{"formula": "C18H10Cl2O2S2", "sg": "#2", "case": "under an applied pressure of 4 GPa", "xc": "HSE06+D3", "lattice constant a [Å]": 3.567, "b [Å]": 8.399, "unit-cell parameter c [Å]": 10.85, "density [g/cm³]": 2.019, "mean NN distance [Å]": 1.260, "d_min(O–first shell) [Å]": 1.224, "experiment": "C18H10Cl2O2S2 (P-1): a = 3.861, b = 8.825, c = 11.232 Å (single crystal, 130 K, single-crystal X-ray diffraction, on the paper's own axes)"}
{"formula": "La2Cu2O5", "sg": "Pbam", "xc": "r²SCAN", "lattice constant a [Å]": 5.442, "b [Å]": 10.49, "unit-cell parameter c [Å]": 3.897, "density [g/cm³]": 7.242, "mean NN distance [Å]": 2.037, "experiment": "a = 5.535, b = 10.449, c = 3.873 Å (10 K, diffraction, on the paper's own axes)"}
{"formula": "CuIr4Ni3", "sg": "#42", "xc": "r²SCAN", "lattice constant a [Å]": 5.337, "b [Å]": 8.599, "unit-cell parameter c [Å]": 8.879, "density [g/cm³]": 16.44, "mean NN distance [Å]": 2.568}
{"formula": "NaTbO2", "sg": "R-3m", "xc": "PBEsol", "lattice constant a [Å]": 3.409, "unit-cell parameter c [Å]": 16.54, "density [g/cm³]": 6.400, "mean NN distance [Å]": 2.351}
{"formula": "Ca2Cd3Cu2", "sg": "#12", "case": "biaxial ε_∥ = +0.8%, (001) plane", "xc": "r²SCAN", "lattice constant a [Å]": 10.33, "b [Å]": 4.394, "unit-cell parameter c [Å]": 7.448, "density [g/cm³]": 5.892, "mean NN distance [Å]": 2.779, "d_min(Cd–first shell) [Å]": 2.684}
{"formula": "W2MoCo2Ni7", "sg": "C2/m", "xc": "r²SCAN", "lattice constant a [Å]": 8.819, "b [Å]": 4.980, "unit-cell parameter c [Å]": 6.954, "density [g/cm³]": 11.91, "mean NN distance [Å]": 2.469, "cell angle beta (conventional cell) [degrees]": 115.0}
{"formula": "Al3InS4", "sg": "#186", "case": "biaxial ε_∥ = +1%, (0001) plane", "xc": "HSE06+D3", "lattice constant a [Å]": 3.659, "unit-cell parameter c [Å]": 32.45, "density [g/cm³]": 2.860, "mean NN distance [Å]": 2.368, "d_min(Al–first shell) [Å]": 2.330, "longest center-to-vertex distance in the Al coordination polyhedron [Å]": 2.579}
{"formula": "C12H4Br4O2", "sg": "P21/c", "case": "at 2 GPa", "xc": "r²SCAN+D3(BJ)", "lattice constant a [Å]": 4.594, "b [Å]": 10.44, "unit-cell parameter c [Å]": 12.32, "density [g/cm³]": 2.899, "mean NN distance [Å]": 1.329, "d_min(C–first shell) [Å]": 1.078}